First-principles data

[MACE-MPA-0 (machine-learned potential)] Ga3In3P2As4 [Pm, No. 6]: Voigt–Reuss–Hill shear modulus = 27.53 GPa, E_VRH = 71.65 GPa
[HSE06@PBE] Al3GaZn2O8 [R-3m, No. 166]: theoretical smallest direct gap = 5.479 eV
[PBE] Ir5Mn3C2 [Amm2, No. 38]: a-axis lattice constant = 2.847 angstrom, cell parameter along the b axis = 13.21 angstrom, cell length c = 13.78 angstrom
[PBE] PdMnGe [P-62m, No. 189], spins ferromagnetic: magnetic moment = 1.09 μB per atom; vs expt.: PdMnGe (P-62m): net moment = 1.17 μB/atom (at 6 K)
[PBEsol] Al3ScC3 [P63/mmc, No. 194], -0.5% uniaxial strain along [0001]: volume per atom = 11.5 Å³/atom; vs expt.: unstrained Al3ScC3 (P63/mmc): volume = 11.68 Å³/atom (diffraction)
[HSE06@PBE] Sn2PtS5Se [P3m1]: theoretical bandgap = 1.13 eV
[PBEsol] Ga5P3As2 [R3m], +1% uniaxial strain along [0001]: a-axis lattice constant = 3.900 angstrom, cell length c = 48.33 angstrom, mass per unit volume = 4.628 g/cc, average nearest-neighbor distance = 2.385 angstrom, shortest bond length from P to its first coordination sphere = 2.366 angstrom, distance from P to its farthest first-shell neighbor = 2.382 angstrom
[LDA] SnAsGe2 [Pmm2, No. 25], at 2 GPa (remark: doubtful): electronic DOS in a window of about ±0.2 eV centered on the Fermi energy = 0.370 states/eV per atom
[PET-MAD-S 1.6 (machine-learned potential)] NbHf3C2N2 [Cm, No. 8], -4.5% uniaxial strain along [001]: volume per atom = 11.6 Å³/atom
[SevenNet-l3i5 (machine-learned potential)] YGe2NbO8 [I-4], -1% uniaxial strain along [100]: energy difference ΔE with respect to the unstrained lattice = 0.773 meV atom⁻¹, σ_uniaxial (tensile > 0) = -2.233 GPa
[LDA] WMo3O12 [Pm], +1.5% shear strain between [010] and [100]: direction-averaged hole mass m_h (harmonic mean) = 1.696 m_0
[PBEsol] CdHgS2 [P3m1], -2% uniaxial strain along [11-20]: energy difference ΔE with respect to the unstrained lattice = 1.600 meV atom⁻¹, σ_uniaxial (tensile > 0) = -0.944 GPa
[r2SCAN] MgAl2SnO6 [R32], at 4 GPa: direction-averaged hole mass m_h (harmonic mean) = 0.759 m_0
[PBEsol] Zn4TeSe3 [P-43m] (remark: doubtful): static dielectric constant = 11.0
[PET-OMat-S (machine-learned potential)] ZnRe [Pm-3m, No. 221]: volume per atom = 14.1 Å³/atom
[PBE] cubic zinc telluride, -0.5% biaxial strain in the (001) plane: mass per unit volume = 5.455 g/cc, average nearest-neighbor distance = 2.672 angstrom, shortest bond length from Zn to its first coordination sphere = 2.672 angstrom, distance from Zn to its farthest first-shell neighbor = 2.672 angstrom, lattice strain Δd/d_0 of the (001) planes = 0.537 %; vs expt.: unstrained ZnTe (sphalerite, F-43m): density = 5.668 g/cm³
[LDA] ordered GaTe0.5Se0.5, 2D sheet: CBM effective mass = 0.15 m_0
[PBE] LuGa2AlO6 [R3], R3 order with 100% unlike pairs: energy measured from that of the R3 ordering with an unlike-pair fraction of 46% = -7.463 meV atom⁻¹
[PBEsol] In3GaO6 [R3], -1.2% biaxial strain in the (11-20) plane: volume per atom = 11.8 Å³/atom
[PBEsol] PbCaZrRuO6 [F-43m]: electronic DOS in a window of about ±0.2 eV centered on the Fermi energy = 0.280 states/eV per atom, spin polarization near E_F = -75.26 %, maximum local spin moment = 1.395 μ_B
[PBE] NbLaBa2O6 [C2/m, No. 12]: theoretical smallest direct gap = 3.322 eV
[HSE06@PBE] Cd6S5Se [Cm, No. 8], +3% biaxial strain in the (001) plane: theoretical bandgap = 1.77 eV
[PBE] magnesite (MgCO3) [R-3c], +2.4% uniaxial strain along [11-20]: lowest optical phonon frequency at Γ (imaginary shown as negative) = 196.5 1/cm, average high-frequency dielectric constant = 2.741, static refractive index n(0) averaged over directions = 1.655; vs expt.: unstrained MgCO3 (magnesite, R-3c): refractive index = 1.65 (at 589 nm, mean of the principal indices)
[r2SCAN] WMoNa4O8 [F-43m, No. 216]: direction-averaged hole mass m_h (harmonic mean) = 6.932 m_0
[PBE] Nb2CaBaO6 [P4mm, No. 99]: mass per unit volume = 5.585 g/cc, average nearest-neighbor distance = 2.168 angstrom, a-axis lattice constant = 5.786 angstrom, cell length c = 4.079 angstrom, average distance from the Nb site to its 5 nearest neighbors = 2.043 angstrom
[PBEsol] WSSe, 2D sheet, -1.6% biaxial strain in its plane (remark: doubtful): ionisation energy = 5.73 eV
[PBE] NiAgAsCl [R3m, No. 160], +1.6% biaxial strain in the (0001) plane: electronic DOS in a window of about ±0.2 eV centered on the Fermi energy = 0.651 states/eV per atom, average electron speed at the Fermi level = 3.105 10⁵ m/s, energy difference ΔE with respect to the unstrained lattice = 1.696 meV atom⁻¹, mean in-plane stress σ_∥ (positive = tensile) = 0.928 GPa
[GW (G0W0 from PBE)] epsilon-molybdenum trioxide: theoretical smallest direct gap = 4.021 eV; vs expt.: MoO3 (orthorhombic alpha-MoO3, Pnma): smallest direct gap = 3.2 eV (nanostructure, diffuse reflectance spectroscopy)
[PBEsol+D3] GeSi2C2Sn [Imm2]: electronic DOS in a window of about ±0.2 eV centered on the Fermi energy = 0.256 states/eV per atom
[MACE-MPA-0 (machine-learned potential)] Sr2NbPbO6 [P4/mmm]: B_0 = 114 GPa
[PBEsol] Sc2InN3 [C2/m]: mass per unit volume = 5.888 g/cc, average nearest-neighbor distance = 2.231 angstrom, a-axis lattice constant = 5.559 angstrom, cell parameter along the b axis = 9.623 angstrom, cell length c = 5.526 angstrom, β angle of the conventional unit cell = 109.7 degrees
[rev-vdW-DF2] 2H-tungsten diselenide, -2.25% biaxial strain in the (0001) plane, other dimensions held: energy difference ΔE with respect to the unstrained lattice = 15.84 meV atom⁻¹, mean in-plane stress σ_∥ (positive = tensile) = -5.641 GPa